Calculations on 1T-NbSe2 [P-3m1, #164] (-1% (0001) biaxial strain) with DFT (LDA) yield a DOS within ~0.2 eV of EF of 0.526 states/eV per atom and a ⟨vF⟩ of 5.427 10⁵ m/s.
Calculations on Nb1 Si4 Ti3 [Pmmm, #47] with DFT-PBE yield a DOS within ~0.2 eV of EF of 0.619 states/eV per atom.
Calculations on C4 Nb1 Ta2 W1 [P-6m2, #187] (-2% (0001) biaxial strain) with SCAN yield a DOS within ~0.2 eV of EF of 0.600 states/eV per atom.
Calculations on Ge1 Ni4 Si1 [P-6m2, #187] (cell parameters taken from Ir4SiGe) with DFT-PBE yield a DOS within ~0.2 eV of EF of 0.773 states/eV per atom.
Calculations on Au1 Cu1 Sn2 [Pnnm, #58] (+2% strain applied along the [001] axis) with LDA+SOC yield a DOS within ~0.2 eV of EF of 0.338 states/eV per atom.
Calculations on As1 B1 Ga1 Sb1 [Pmm2, #25] (+1.5% strain applied along the [100] axis) with r2SCAN+D4 (remark: doubtful) yield a DOS within ~0.2 eV of EF of 0.033 states/eV per atom.
Calculations on alpha-Sn [Fd-3m] with DFT-PBEsol yield a DOS within ~0.2 eV of EF of 0.069 states/eV per atom, a VRH shear modulus G of 22.16 GPa, a VRH Young's modulus of 56.53 GPa, an elastic stiffness coefficient c11 of 62.45 GPa, an elastic stiffness coefficient c12 of 31.69 GPa and an elastic stiffness coefficient c44 of 28.31 GPa. As measured, it has a C11 of 69 GPa (cubic, single crystal), a C12 of 29 GPa (diamond) and a C44 of 36.2 GPa (inelastic neutron scattering). As measured, Sn (tetragonal, I41/amd) has a shear modulus of 18.4 GPa. As measured, Sn (β, I41/amd) has a Young's modulus of 54 GPa.
Calculations on Ge1 Pt2 [P6_3/mmc, #194] (at 4.5 GPa) with DFT-PBE yield a DOS within ~0.2 eV of EF of 0.570 states/eV per atom.
With DFT-PBEsol, we obtain for Ge2 Hf1 Si2 Ti3 [Pm, #6] a DOS within ~0.2 eV of EF of 0.285 states/eV per atom.
With DFT-r2SCAN, we obtain for C3 Hf2 W1 [I4/mmm, #139] a DOS within ~0.2 eV of EF of 0.331 states/eV per atom.
Calculations on Mo3 N4 Ti1 [R-3m, #166] (cell parameters taken from Zr3TiN4) with DFT-PBE yield a DOS within ~0.2 eV of EF of 0.757 states/eV per atom.
Calculations on Nb1 O4 V1 [Cmmm, #65] (+2% (010) biaxial strain) with DFT-PBEsol yield a DOS within ~0.2 eV of EF of 0.596 states/eV per atom, a degree of spin polarisation around EF of 84.99 %, a maximum local spin moment of 1.259 μ_B, an energy relative to the unstrained structure of 14.09 meV per atom and a mean biaxial stress (tension positive) of 10.16 GPa.
With DFT-PBE, we obtain for C54 TiSi2 [Fddd, #70] (+1.5% (001) biaxial strain) a DOS within ~0.2 eV of EF of 0.373 states/eV per atom, an energy relative to the unstrained structure of 5.707 meV per atom and a mean biaxial stress (tension positive) of 4.295 GPa.
With RPBE, we obtain for Fe1 La2 S6 Sn1 [Fm-3m, #225] a DOS within ~0.2 eV of EF of 0.626 states/eV per atom, a degree of spin polarisation around EF of -81.27 % and a maximum local spin moment of 1.518 μ_B.
Calculations on fluorite-type PtAl2 [Fm-3m] with DFT-PBEsol yield a DOS within ~0.2 eV of EF of 0.391 states/eV per atom, a ⟨vF⟩ of 9.925 10⁵ m/s, a VRH shear modulus G of 41.80 GPa, a VRH Young's modulus of 114.0 GPa, an elastic stiffness coefficient c11 of 186.9 GPa and an elastic stiffness coefficient c12 of 116.1 GPa.
With PBE+D4, we obtain for Ag1 Al1 [C2/m, #12] (-0.5% (100) biaxial strain) a DOS within ~0.2 eV of EF of 0.360 states/eV per atom, a ⟨vF⟩ of 9.300 10⁵ m/s, an energy relative to the unstrained structure of 0.308 meV per atom and a mean biaxial stress (tension positive) of -0.498 GPa.
With LAK, we obtain for Ni2Ge [P63/mmc] (at 6 GPa) a DOS within ~0.2 eV of EF of 0.555 states/eV per atom.
Calculations on Br1 Cd2 Sb1 [P3m1, #156] (cell parameters taken from Cd2AsBr) with LAK yield a DOS within ~0.2 eV of EF of 0.157 states/eV per atom.
Calculations on NbSiC2 [R3m] (+0.75% uniaxial strain along [1-100]) with DFT-PBE yield a DOS within ~0.2 eV of EF of 0.448 states/eV per atom and a ⟨vF⟩ of 3.498 10⁵ m/s.
Calculations on Hf1 O1 S3 Zr1 [Amm2, #38] with DFT-PBE yield a DOS within ~0.2 eV of EF of 0.042 states/eV per atom.
With DFT (LDA), we obtain for Hf1 N3 Ti1 V1 [P3m1, #156] (at 8 GPa) a DOS within ~0.2 eV of EF of 0.480 states/eV per atom.
Calculations on Ag3 Cu3 Sn2 [Pmm2, #25] (-1% (001) biaxial strain) with DFT (LDA) yield a DOS within ~0.2 eV of EF of 0.263 states/eV per atom and a mean biaxial stress (tension positive) of -1.535 GPa.
With DFT-PBEsol, we obtain for C1 Ti1 [P6_3mc, #186] a DOS within ~0.2 eV of EF of 0.123 states/eV per atom.
With DFT-PBEsol, we obtain for Bi1 Cl6 Cs2 In1 [P4/mmm, #123] (applied [110]–[001] shear of +4.5%) (remark: doubtful) a DOS within ~0.2 eV of EF of 0.163 states/eV per atom.